Simulation summary

| Formula | Symmetry | System | Theory | Remark | Volume [Å³ per atom] | experimental value |
|---|---|---|---|---|---|---|
| tetragonal perovskite SrSnO3 | - | at a pressure of 2.5 GPa | DFT (PBEsol) | - | 13.1 | SrSnO3 (Pnma) at ambient pressure: volume = 13.13 Å³/atom (diffraction) |
| Ti2Mo2Co5Ni | P4/mmm | - | SevenNet-0 (machine-learned potential) | - | 12.6 | - |
| WNbS2Se2 | P3m1 | - | GFN1-xTB (tight binding) | - | 17.6 | - |
| GaAlN2 | R3m | - | DFT (PBE) | - | 11.2 | - |
| SiSn | R3m | -1.5% biaxial strain in the (0001) plane | DFT (PBE) | - | 27.5 | - |
| Te | C2/m | at 1 GPa | rev-vdW-DF2 | doubtful: it relaxed to a cell whose proportions differ from the given one's by over 8% | 32.8 | Te (P3121) at ambient pressure: volume = 33.99 Å³/atom (diffraction) |
| Al3GaO6 | R3 | - | PET-OMat-S (machine-learned potential) | - | 9.1 | - |
| Si3CGe2 | Cm | (010) biaxial strain, ε = -1% | GFN1-xTB (tight binding) | - | 18.3 | - |
| hexagonal WO3 | P6/mmm | - | PET-OMat-S (machine-learned potential) | - | 15.7 | volume = 14.99 Å³/atom (diffraction) |
| MgZn3O4 | Pmm2 | (001) biaxial strain, ε = -0.75% | rigid-ion Morse (force field) | - | 11.7 | - |
| PbPdO2 | Imma | - | DFT (LDA) | - | 14.5 | volume = 15.05 Å³/atom (diffraction) |
| MnSn2 | I4/mcm | uniaxially strained by +1% along [100] | PET-OMat-S (machine-learned potential) | - | 19.5 | unstrained MnSn2 (I4/mcm): volume = 20.13 Å³/atom (diffraction) |